Computed values

CoCu₄, (0001)-oriented film, ~10 Å thick ({111} of the parent cubic lattice), outermost Cu replaced by Ru
functional: MS-B86bl
calculated Eg: 0.00 eV

(100) tetragonal RhCo₂ surface (space group P4/nmm), 6.5 Å slab
functional: HSE06 hybrid DFT
calculated Eg: 0.00 eV

(100) orthorhombic Mg₂MnSe₃ surface (space group Imm2), 8.4 Å slab
functional: optPBE-vdW
remark: not the ground state
calculated Eg: 1.24 eV

(110) cubic aluminum arsenide surface, 16.1 Å slab
functional: PBEsol+D3(BJ)
calculated Eg: 0.95 eV
measured: bulk AlAs (F-43m): band gap 2.17 eV (298 K)

SrPdP (space group P63/mmc), (11-20) surface, 10.2 Å film
functional: HSE03
calculated Eg: 0.00 eV

(001) λ-manganese dioxide surface, 6.0 Å slab
functional: DFT (PBEsol)
remark: not the ground state
calculated Eg: 0.00 eV
measured: bulk MnO2 (P42/mnm): band gap 0.26 eV (powder)

(010) monoclinic ordered Cd₀.₂Zn₀.₈S₀.₄Te₀.₆ surface (space group Cm), 6.2 Å slab
functional: HISS
calculated Eg: 3.06 eV

(101̄0) trigonal La₃In₂Ga surface (space group P3̄m1), 18.8 Å slab
functional: r2SCAN meta-GGA
calculated Eg: 0.00 eV